First-principles data

CuMgPt$_2$O$_6$ in Cmmm, no. 65, temperature: 300 by Boltzmann equation in r2SCAN+U (remark: without scattering by spins) => average lattice thermal conductivity at 300 K (r2SCAN+U) 26.7 W m-1 K-1, lowest directional κ$_L$ at 300 K (r2SCAN+U, phonon BTE) 17.19 W m-1 K-1, r2SCAN+U Boltzmann-transport phonon thermal conductivity anisotropy factor (highest/lowest direction) at T = 300 K 2.30
K$_3$MoO$_4$ in P2$_1$/c, no. 14, temperature: 300 by Boltzmann equation in r2SCAN+U (remark: without scattering by spins) => average lattice thermal conductivity at 300 K (r2SCAN+U) 0.81 W m-1 K-1, lowest directional κ$_L$ at 300 K (r2SCAN+U, phonon BTE) 0.65 W m-1 K-1, r2SCAN+U Boltzmann-transport phonon thermal conductivity anisotropy factor (highest/lowest direction) at T = 300 K 1.47
Cs$_2$Mo$_4$O$_{13}$ in R3, no. 146, temperature: 300 by Boltzmann equation in r2SCAN+U => average lattice thermal conductivity at 300 K (r2SCAN+U) 1.36 W m-1 K-1, lowest directional κ$_L$ at 300 K (r2SCAN+U, phonon BTE) 0.53 W m-1 K-1, r2SCAN+U Boltzmann-transport phonon thermal conductivity anisotropy factor (highest/lowest direction) at T = 300 K 3.32, average phonon linewidth-to-frequency ratio at 300 K from the Boltzmann transport equation with r2SCAN+U 2.60 %, relative contribution of phonon coherences to the lattice thermal conductivity at 300 K (BTE, r2SCAN+U) 19.00 %
FeAlF$_6$ in R$\bar{3}$, no. 148, temperature: 300 by Boltzmann equation in r2SCAN+U (remark: without scattering by spins) => average lattice thermal conductivity at 300 K (r2SCAN+U) 9.20 W m-1 K-1, lowest directional κ$_L$ at 300 K (r2SCAN+U, phonon BTE) 7.99 W m-1 K-1, r2SCAN+U Boltzmann-transport phonon thermal conductivity anisotropy factor (highest/lowest direction) at T = 300 K 1.44
double perovskite Ba2MnWO6, temperature: 300 by Boltzmann equation in r2SCAN+U (remark: without scattering by spins) => average lattice thermal conductivity at 300 K (r2SCAN+U) 4.30 W m-1 K-1, lowest directional κ$_L$ at 300 K (r2SCAN+U, phonon BTE) 4.30 W m-1 K-1, r2SCAN+U Boltzmann-transport phonon thermal conductivity anisotropy factor (highest/lowest direction) at T = 300 K 1.00
CuZnVO$_4$ in R3, no. 146, temperature: 300 by Boltzmann equation in r2SCAN+U => average lattice thermal conductivity at 300 K (r2SCAN+U) 0.77 W m-1 K-1, lowest directional κ$_L$ at 300 K (r2SCAN+U, phonon BTE) 0.67 W m-1 K-1, r2SCAN+U Boltzmann-transport phonon thermal conductivity anisotropy factor (highest/lowest direction) at T = 300 K 1.47, average phonon linewidth-to-frequency ratio at 300 K from the Boltzmann transport equation with r2SCAN+U 7.11 %, relative contribution of phonon coherences to the lattice thermal conductivity at 300 K (BTE, r2SCAN+U) 57.33 %
CuPdO$_2$ in I4$_1$22, no. 98, temperature: 300 by Boltzmann equation in r2SCAN+U (remark: without scattering by spins) => average lattice thermal conductivity at 300 K (r2SCAN+U) 59.9 W m-1 K-1, lowest directional κ$_L$ at 300 K (r2SCAN+U, phonon BTE) 57.63 W m-1 K-1, r2SCAN+U Boltzmann-transport phonon thermal conductivity anisotropy factor (highest/lowest direction) at T = 300 K 1.06
Ni$_6$PtO$_8$ in Fm$\bar{3}$m, no. 225, temperature: 300 by Boltzmann equation in r2SCAN+U (remark: without scattering by spins) => average lattice thermal conductivity at 300 K (r2SCAN+U) 17.2 W m-1 K-1, lowest directional κ$_L$ at 300 K (r2SCAN+U, phonon BTE) 17.22 W m-1 K-1, r2SCAN+U Boltzmann-transport phonon thermal conductivity anisotropy factor (highest/lowest direction) at T = 300 K 1.00
MgMnVF$_6$ in P4$_2$nm, no. 102, temperature: 300 by Boltzmann equation in r2SCAN+U (remark: without scattering by spins) => average lattice thermal conductivity at 300 K (r2SCAN+U) 7.80 W m-1 K-1, lowest directional κ$_L$ at 300 K (r2SCAN+U, phonon BTE) 7.27 W m-1 K-1, r2SCAN+U Boltzmann-transport phonon thermal conductivity anisotropy factor (highest/lowest direction) at T = 300 K 1.20
Pb$_3$Cu$_2$O$_4$ in P4/mnc, no. 128, temperature: 300 by Boltzmann equation in r2SCAN+U => average lattice thermal conductivity at 300 K (r2SCAN+U) 1.73 W m-1 K-1, lowest directional κ$_L$ at 300 K (r2SCAN+U, phonon BTE) 1.42 W m-1 K-1, r2SCAN+U Boltzmann-transport phonon thermal conductivity anisotropy factor (highest/lowest direction) at T = 300 K 1.65, average phonon linewidth-to-frequency ratio at 300 K from the Boltzmann transport equation with r2SCAN+U 3.57 %, relative contribution of phonon coherences to the lattice thermal conductivity at 300 K (BTE, r2SCAN+U) 12.14 %
CsNiO$_2$ in C2/m, no. 12, temperature: 300 by Boltzmann equation in r2SCAN+U (remark: without scattering by spins) => average lattice thermal conductivity at 300 K (r2SCAN+U) 4.51 W m-1 K-1, lowest directional κ$_L$ at 300 K (r2SCAN+U, phonon BTE) 0.89 W m-1 K-1, r2SCAN+U Boltzmann-transport phonon thermal conductivity anisotropy factor (highest/lowest direction) at T = 300 K 13.04
CuCrO$_2$ in P6$_3$/mmc, no. 194, temperature: 300 by Boltzmann equation in r2SCAN+U (remark: without scattering by spins) => average lattice thermal conductivity at 300 K (r2SCAN+U) 67.8 W m-1 K-1, lowest directional κ$_L$ at 300 K (r2SCAN+U, phonon BTE) 62.82 W m-1 K-1, r2SCAN+U Boltzmann-transport phonon thermal conductivity anisotropy factor (highest/lowest direction) at T = 300 K 1.24 [lab value: CuCrO2 (R-3m): thermal conductivity = 5.5 W/(m K) (polycrystal, 300 K)]